Formula; Space group; Functional; Result; expt.
Na3VO4; P-43n; r2SCAN; formation energy -2.3 eV/atom; Na3VO4 (phase not stated): formation enthalpy = -420 kcal/mol (298 K)
LiCaAlF6; P-31c; HSE06; computed band gap 10.1 eV; band gap = 12.65 eV (Li2ZrF6 type)
rhombohedral NaCu3Te2; R-3m, #166; HSE06+D3; formation energy -0.4 eV/atom; -
orthorhombic Tl2Au2SnS4; Ibam, #72; r2SCAN+rVV10; magnetic moment 0.0 μB/atom; -
Mg2ZnAs2; P3m1; HSE06; computed band gap 1.1 eV; -
triclinic (Se6)(NH3)2; P-1, #2; r2SCAN+D4; formation energy -0.2 eV/atom; -
tetragonal LiErO2; -; r2SCAN; "density 6.98 g/cm³; energy above competing phases 16 meV/atom"; -
4H-SiC; -; HSE06; computed least direct gap 4.37 eV; SiC (3C, F-43m): smallest direct gap = 6.0 eV (298 K)
Rb4I3Br; Pm-3m; HSE06; computed band gap 5.0 eV; -
orthorhombic RbFeOF2; Ima2, #46; r2SCAN+U; volume 14 Å³/atom; -
cubic CsSnCl3; -; G0W0 from r2SCAN, before the exciton; computed band gap by G0W0, before the exciton 1.87 eV; -
orthorhombic Li2GeO3; Cmc21, #36; PBE; volume 11 Å³/atom; volume = 10.66 Å³/atom (diffraction)
monoclinic Sr2(ClO4)4·5H2O; C2, #5; r2SCAN+rVV10; volume 11 Å³/atom; -
pyrite-type NiS2; Pa-3, #205; PBE; "shear modulus 39 GPa; Young's modulus 104 GPa"; -
tetragonal La2MoO6; I-42m, #121; HSE06; computed least direct gap 5.14 eV; band gap = 3.65 eV (powder, absorption edge from reflection spectrum)
tetragonal NaLiFe2O4; P4122, #91; r2SCAN+U; volume 10 Å³/atom; -